First-principles data

Task: estimate the optB86b-vdW+SOC result for Co<sub>2</sub>AgCu(100) surface (I4/mmm) (3.6 Å thick).
Answer: net magnetization 0.9 μ_B/atom

Task: estimate the SOGGA result for the (0001) surface of FeRh4Si2 (R-3m) (6.6 Å film).
Answer: net magnetization 0.6 μ_B/atom

Q: What does hybrid DFT (HSE06) give for Co<sub>2</sub>PdNi (P-6m2)?
A: The net magnetization is 1.3 μ_B/atom.

Task: estimate the DFT (r2SCAN) result for a (110) film of HfTi2Se (about 10 Å thick (on the ordered crystal's own axes), with V for the outermost Ti).
Answer: net magnetization 0.5 μ_B/atom

Q: What does hybrid DFT (HSE06) give for Mn<sub>2</sub>TiS<sub>4</sub>(010) surface (Cm) (6.4 Å thick)?
A: The net magnetization is 1.3 μ_B/atom.

Q: What does HISS give for the (11-20) surface of CrWN2 (R3m) (7.1 Å film) (remark: not the ground state)?
A: The net magnetization is 1.0 μ_B/atom.

Task: estimate the hybrid DFT (HSE06) result for Mn<sub>2</sub>HfWO<sub>8</sub>(010) surface (Cmmm) (3.5 Å thick) (remark: not the ground state).
Answer: net magnetization 0.7 μ_B/atom

Task: estimate the MS1 result for Heusler-type Mn<sub>3</sub>Si.
Answer: net magnetization 0.8 μ_B/atom

Task: estimate the DFT-PBEsol result for a (100)-oriented surface of SrCrMn2F8 (Cmmm) (10.5 Å thick film) (remark: not the ground state).
Answer: net magnetization 1.2 μ_B/atom

Q: What does hybrid DFT (HSE06) give for the (11-20) surface of Co2AgAl (P-6m2) (5.3 Å film)?
A: The net magnetization is 1.0 μ_B/atom.

Task: estimate the DFT (r2SCAN) result for Co<sub>3</sub>Ni<sub>2</sub>(11-20) surface (R-3m) (4.9 Å thick).
Answer: net magnetization 1.5 μ_B/atom

Q: What does DFT (r2SCAN) give for Cd<sub>2</sub>CuP<sub>2</sub>O<sub>8</sub> (P-1)?
A: The net magnetization is 0.1 μ_B/atom.

Q: What does DFT-PBEsol give for zircon-type TmCrO<sub>4</sub>(110) surface (5.0 Å thick)?
A: The net magnetization is 0.2 μ_B/atom.

Q: What does r²SCANh give for CsRbMgCrH<sub>6</sub> (P3m1)?
A: The net magnetization is 0.2 μ_B/atom.

Task: estimate the DFT-PBEsol result for Ti<sub>3</sub>In<sub>2</sub>(0001) surface (R-3m) (4.9 Å thick).
Answer: net magnetization 0.4 μ_B/atom

Q: What does N12 give for scheelite-type TmVO<sub>4</sub>?
A: The net magnetization is 0.3 μ_B/atom.

Task: estimate the DFT (LDA) result for FeCo<sub>3</sub>(100) surface (I4/mmm) (8.7 Å thick).
Answer: net magnetization 1.8 μ_B/atom

Q: What does DFT-PBEsol give for the (110) surface of FeNi2 (I4/mmm) (5.2 Å film)?
A: The net magnetization is 1.4 μ_B/atom.

Task: estimate the DFT (r2SCAN) result for CrFeCoGa (F-43m) (remark: doubtful).
Answer: net magnetization 0.5 μ_B/atom
In experiments on CrFeCoGa (F-43m), the saturation moment per atom is 0.5175 μB (cubic quaternary Heusler, LiMgPdSn type, 8 K, magnetisation isotherm).

Q: What does HISS give for IrNi<sub>3</sub>(110) surface (P4/mmm) (5.5 Å thick) (remark: doubtful: the cells may be in different spin or electronic states, so their differences needn't come from the stated change)?
A: The net magnetization is 1.0 μ_B/atom.

Q: What does DFT (r2SCAN) give for TlNiO<sub>3</sub> (Pnma)?
A: The net magnetization is 0.2 μ_B/atom.

Task: estimate the DFT-PBEsol result for the (11-20) surface of IrCo3Ni (R3m) (7.7 Å film).
Answer: net magnetization 1.2 μ_B/atom

Task: estimate the DFT (r2SCAN) result for the (100) surface of CsVS2 (C2/c) (10.2 Å film).
Answer: net magnetization 0.2 μ_B/atom

Q: What does hybrid DFT (HSE06) give for the (10-10) surface of CsVMo2O8 (P-3m1) (4.9 Å film)?
A: The net magnetization is 0.2 μ_B/atom.

Q: What does DFT (r2SCAN) give for a thin (100)-oriented layer of TiAu (approximately 14 Å thick)?
A: The net magnetization is 0.6 μ_B/atom.

Q: What does hybrid DFT (HSE06) give for a thin (10-11)-oriented layer of Fe<sub>3</sub>AlGe (slab thickness of about 8 Å, surface indexed in the ordered cell)?
A: The net magnetization is 1.5 μ_B/atom.

Task: estimate the DFT-PBEsol result for MnPdS<sub>2</sub>(11-20) surface (R-3m) (4.7 Å thick).
Answer: net magnetization 0.5 μ_B/atom

Task: estimate the hybrid DFT (HSE06) result for the (11-20) surface of LaRuCo2 (R3m) (6.2 Å film).
Answer: net magnetization 1.2 μ_B/atom

Q: What does HISS give for GdS<sub>2</sub>(001) surface (P2<sub>1</sub>/c) (7.8 Å thick)?
A: The net magnetization is 2.3 μ_B/atom.

Q: What does DFT (r2SCAN) give for MnSb<sub>2</sub> (Pa-3)?
A: The net magnetization is 1.0 μ_B/atom.

Q: What does DFT-PBEsol give for Cs<sub>4</sub>CrTe<sub>4</sub>(110) surface (I-42m) (21.2 Å thick)?
A: The net magnetization is 0.2 μ_B/atom.

Task: estimate the DFT (LDA) result for a thin (100)-oriented layer of Mg<sub>2</sub>LaZn<sub>2</sub> (film thickness ~9 Å, plane indexed on the ordered lattice, Ce replacing the outermost La atoms).
Answer: net magnetization 0.1 μ_B/atom